Calculations on InCd₂LiTeSe₃ in Cm with PET-MAD-S 1.6+D3(BJ) (machine-learned potential) yield a transverse speed of sound in a polycrystal of 1.658 km/s and an elastic Debye temperature of 181.5 K.
With PET-MAD-S 1.6 (machine-learned potential), we obtain for cubic perovskite calcium tin oxide in Pm3̄m a volume of 13.0 Å³/atom. When it is measured, the volume is 10.97 Å³/atom (diffraction).
Calculations on Ga₆As₅Sb in Pmm2 with GFN1-xTB (tight binding) yield a volume of 24.9 Å³/atom.
With SevenNet-l3i5 (machine-learned potential), we obtain for intermetallic Pt₃Au₂Cu in P3̄m1 (-1% uniaxial deformation along [11̄00]) a lowest optical phonon at the zone centre (negative if imaginary) of 21.61 cm⁻¹.
Calculations on Mg₄Te₇O in R3 with PBEsol yield an energy of formation of -0.69 eV/atom.
With PBEsol, we obtain for Cd₄Sn₂SeTe₅ in P3m1 (remark: doubtful) a density of states within about 0.4 eV of the Fermi level of 0.282 states/eV per atom.
Calculations on BaS₂O₆ in R3 with HSE06+D3(BJ) yield an energy of formation of -1.88 eV/atom.
Calculations on magnesium neodymium cobalt phosphide (MgNdCo₂P₂) in P3̄m1 with PBEsol+SOC yield a density of states within about 0.2 eV of the Fermi level of 1.059 states/eV per atom, a largest spin moment on one atom of 2.942 μB and a largest orbital moment on one atom, in size of 2.012 μB.
With PET-MAD-S 1.6 (machine-learned potential), we obtain for francium scandium telluride (FrScTe₂) in P6₃/mmc an elastic constant C44 of 16.03 GPa, a Poisson's ratio (Hill average) of 0.257, a longitudinal speed of sound in a polycrystal of 3.005 km/s, a transverse speed of sound in a polycrystal of 1.718 km/s and an elastic Debye temperature of 170.9 K.
With PBEsol, we obtain for magnesium tin phosphide (MgSnP₂) in I4̄2d (+2.4% uniaxial deformation along [110]) (remark: without LO-TO splitting) a top optical phonon of 352 cm-1.
With r2SCAN, we obtain for LiMgP in R-3m a mean lattice thermal conductivity at 300 K of 7.451 W/(m K), a lattice thermal conductivity across the c axis at 300 K of 8.363 W/(m K), a lattice thermal conductivity along the c axis at 300 K of 5.627 W/(m K) and a mean lattice thermal conductivity at 300 K with a single isotope of each element of 7.653 W/(m K).
Calculations on cadmium mercury zinc sulfide (CdHgZn₂S₄) in Cm (at p = 4 GPa) with HSE06 yield a volume of 21.5 Å³/atom.
With r2SCAN, we obtain for SnGeSeTe in P4mm (at 1.5 GPa) a calculated band gap of 0.25 eV.
Calculations on ZnHgSeTe in Cc with Stillinger-Weber (force field) yield a shear modulus (Hill average) of 21.45 GPa, a Young's modulus (Hill average) of 57.06 GPa, a Poisson's ratio (Hill average) of 0.330, a longitudinal speed of sound in a polycrystal of 3.477 km/s, a transverse speed of sound in a polycrystal of 1.751 km/s and an elastic Debye temperature of 192.4 K.
With HSE06, we obtain for NbNi5 in F-43m (at 4 GPa) a lowest optical phonon at the zone centre (negative if imaginary) of 114.2 cm⁻¹.
With MACE-MPA-0 (machine-learned potential), we obtain for Zn₂HgBeMg₂Te₆ in C2 a volume of 31.1 Å³/atom.
Calculations on scandium antimonide (ScSb₂) in I4/mcm with vdW-DF-C09 yield a density of states within about 0.2 eV of the Fermi level of 0.723 states/eV per atom.
With PBEsol, we obtain for silicon dioxide in P2₁ (at p = 16 GPa) a density of 3.106 g/cm³, a mean distance to the nearest neighbour of 1.596 Å, a shortest distance from Si to its first shell of neighbours of 1.587 Å, a longest distance from Si to its first shell of neighbours of 1.613 Å and a change in volume of -30.12 %. Experiment gives SiO2 (hexagonal) at ambient pressure a density of 2650 kg/m³ (298 K).
With PBEsol, we obtain for LuBaO₆I in P312 (remark: doubtful: two programs disagree under PBEsol) a hole mass (harmonic mean over directions) of 4.817 m_e.
Calculations on PbSi4C in Imm2 (-1.2% uniaxial strain along [010]) with PET-OMat-S (machine-learned potential) yield an energy relative to the unstrained cell of 0.995 meV/atom and a uniaxial stress, positive in tension of -1.358 GPa.
With PBEsol, we obtain for SnGaAlMgAs₄ in I4̄ (at p = 3 GPa) a lowest optical phonon at the zone centre (negative if imaginary) of 57.60 cm⁻¹.
With rVV10, we obtain for SnNbS₂Se₂ in P6̄m2 (at p = 0.5 GPa) (remark: without LO-TO splitting) a top optical phonon of 348 cm-1.
Calculations on silicon diselenide in I4̄2d with r2SCAN+D3(BJ) yield a calculated band gap of 2.77 eV. In experiments on SiSe2 (phase not stated), the band gap is 2.4 eV.
With r2SCAN+D3(BJ), we obtain for β-vanadium(V) oxide in P2₁/m (+2.4% strain along [100], no Poisson relaxation) an energy relative to the unstrained cell of 3.414 meV/atom and a uniaxial stress, positive in tension of 3.724 GPa.